DFT results

The point defect In_Zn in β′-AuZn (1 out of 16) was studied in vdW-DF-C09, where its average DOS within approximately ±0.4 eV of the Fermi level equals 0.235 states/eV per atom.
Within PBE+D3(BJ), a two-dimensional (2D) nanosheet of 4H-tin(IV) sulfide in P63mc, hexagonal (1-layer slab) is found to have a harmonic mean of the directional hole effective masses of 0.459 mₑ.
Experiment gives CsSnI3 (Pnma) a volume of 43.59 Å³/atom (300 K, diffraction). Within PET-MAD-S 1.6 (machine-learned potential), CsSnI3 in P4/mbm is found to have a cell volume per atom of 47.4 Å³/atom.
Within PBE, a thin film exposing the (110) face of WGeSi (thickness ~9 Å, Pt replacing the outermost Ge atoms) is found to have an average DOS within approximately ±0.2 eV of the Fermi level of 0.654 states/eV per atom.
Within PBE, ordered InSb0.5As0.5 in P-4m2, tetragonal (remark: doubtful: the k-mesh, or the interpolation on it, may be too coarse) is found to have a G_Hill of 18.70 GPa, an E_VRH of 48.83 GPa, a Voigt-Reuss-Hill Poisson ratio ν_VRH of 0.305, an isotropic aggregate VP of 3.546 km/s, a transverse sound velocity vt of the polycrystalline aggregate of 1.877 km/s and a θD from elastic constants of 194.1 K.
Within r2SCAN, the (11-20) surface of Nb2CoCuSn2 in P3m1 (8.7 Å film) (remark: doubtful: it includes the strain energy of another functional's geometry) is found to have a surface energy of 1.51 J/m2.
Within PBEsol, a thin film exposing the (11-20) face of tantalum mononitride (thickness ~7 Å, Nb replacing the outermost Ta atoms) is found to have an average nearest-neighbor distance of 2.137 angstrom, a geometric thickness (center to center of the outermost atoms) of 5.685 angstrom and a nearest-neighbour distance from a substitution site to the rest of the slab of 2.056 angstrom.
In experiments on bulk GeO2 (rutile, P42/mnm), the band gap is 4.68 eV. Within PBEsol, the (100) surface plane of rutile germanium oxide in P42/mnm, tetragonal (t_film = 8.9 Å) is found to have a theoretical energy gap of 2.22 eV.